formula  symmetry  system  theory  remark  mean atomic volume [Å³ per atom]  experiment
BaCa$_{2}$Cu$_{2}$In$_{2}$  R$\bar{3}$m, no. 166  -  MACE-MPA-0 (machine-learned potential)  doubtful: it relaxed to a cell whose proportions differ from the given one's by over 8%  29.2  -
ordered Hf$_{0.5}$Zr$_{0.5}$Fe$_{2}$  F$\bar{4}$3m, no. 216  -2% strain applied along the [001] axis  PBEsol  -  13.6  -
AlPd$_{7}$  I4/mmm, no. 139  -  PBEsol  -  14.4  -
La3Cu  Pnma  -  PBEsol  -  29.3  -
ordered SnReS$_{0.5}$Te$_{3.5}$  P3m1, no. 156  -  rVV10  -  29.3  -
C$_{6}$H$_{18}$BGaO  P2$_{1}$/c, no. 14  -  r2SCAN+D3(BJ)  doubtful: the cell isn't fully relaxed  8.5  volume 9.26 Å³/atom (190 K, diffraction)
ordered AlP$_{0.5}$As$_{0.5}$  R3m, no. 160  -  HSE06  -  21.6  -
AlMn$_{3}$Ta$_{2}$  P4/mmm, no. 123  -3.6% (110) biaxial strain  PBEsol  -  12.9  -
Nb3Co2NiSi3  P3m1  -1% uniaxial strain along [0001]  PBEsol  -  14.8  -
C$_{18}$H$_{12}$N$_{4}$  P$\bar{1}$, no. 2  P = 1 GPa  HSE06+D3  -  10.0  C18H12N4 (P-1) at ambient pressure: volume 11.19 Å³/atom (295 K, diffraction)
Au$_{4}$CrMg$_{3}$  I4/mmm, no. 139  -  r²SCAN  not the ground state  17.2  -
GaInO3  R3m  -  rev-vdW-DF2  -  12.6  GaInO3 (P63/mmc): volume 11.42 Å³/atom (diffraction)